Task: estimate the r²SCAN result for Pb2Hg2SeTe3 (No. 25).
Answer: cell volume per atom 30.4 Å³/atom

Task: estimate the GGA-PBEsol result for titanium orthosilicate (No. 65).
Answer: cell volume per atom 9.1 Å³/atom

Q: What does LAK give for Ba2SrTlO (No. 123)?
A: The cell volume per atom is 33.3 Å³/atom.

Q: What does GGA-PBEsol give for Ta2Nb3 (I4/mmm)?
A: The cell volume per atom is 17.6 Å³/atom.

Q: What does SevenNet-l3i5 (machine-learned potential) give for NaLi3Ta4O12 (Im-3)?
A: The cell volume per atom is 11.2 Å³/atom.

Task: estimate the rMS-RPBEl result for Sc2Pd3Ag (No. 99).
Answer: cell volume per atom 17.4 Å³/atom

Q: What does GGA-PBEsol give for W2CoIr (No. 51)?
A: The cell volume per atom is 13.8 Å³/atom.

Task: estimate the r²SCAN result for BaZrSe3 (I4/mcm).
Answer: cell volume per atom 28.5 Å³/atom

Task: estimate the HSE result for CdRuNi2C (No. 123) (uniaxial [100] strain of +3%).
Answer: cell volume per atom 12.1 Å³/atom

Q: What does r²SCAN give for Ca2Au3Ga (R-3m)?
A: The cell volume per atom is 20.6 Å³/atom.

Q: What does LDA+U give for Zn2HgSe2Te (Cm)?
A: The cell volume per atom is 25.1 Å³/atom.

Task: estimate the GGA-PBEsol result for Pd7PbP2 (I4/mmm).
Answer: cell volume per atom 15.5 Å³/atom

Q: What does PET-OMat-S+D3(BJ) (machine-learned potential) give for CBr2Se4 (No. 33)?
A: The cell volume per atom is 26.5 Å³/atom.
When CBr2Se4 (Pna21) is measured, the volume is 26.82 Å³/atom (diffraction).

Q: What does r²SCAN give for LaScP2 (No. 166)?
A: The cell volume per atom is 23.1 Å³/atom.

Q: What does SevenNet-l3i5 (machine-learned potential) give for Sc3S (No. 167)?
A: The cell volume per atom is 22.7 Å³/atom.

Task: estimate the GGA-PBEsol result for TaIr (No. 129).
Answer: cell volume per atom 16.2 Å³/atom
As measured, TaIr (Pmma) has a volume of 15.47 Å³/atom (diffraction).

Q: What does GFN1-xTB (tight binding) give for NbMo3S2Se6 (No. 187) (remark: doubtful: it relaxed to a cell whose proportions differ from the given one's by over 8%)?
A: The cell volume per atom is 18.8 Å³/atom.

Task: estimate the BLYP result for NbPt2Al (No. 225).
Answer: cell volume per atom 17.0 Å³/atom

Q: What does GGA-PBEsol give for HfCoSi (No. 62)?
A: The cell volume per atom is 14.0 Å³/atom.

Q: What does MACE-MPA-0 (machine-learned potential) give for Pb5Se3Te2 (No. 166)?
A: The cell volume per atom is 32.2 Å³/atom.

Q: What does WC give for ScNi3B2 (No. 191)?
A: The cell volume per atom is 10.2 Å³/atom.

Task: estimate the GGA-PBEsol result for Mg3HgZnTe5 (R3m).
Answer: cell volume per atom 32.5 Å³/atom

Task: estimate the HSE result for caesium cyanide (No. 59).
Answer: cell volume per atom 31.9 Å³/atom

Q: What does GGA-PBEsol give for Ag5In4 (No. 139)?
A: The cell volume per atom is 19.4 Å³/atom.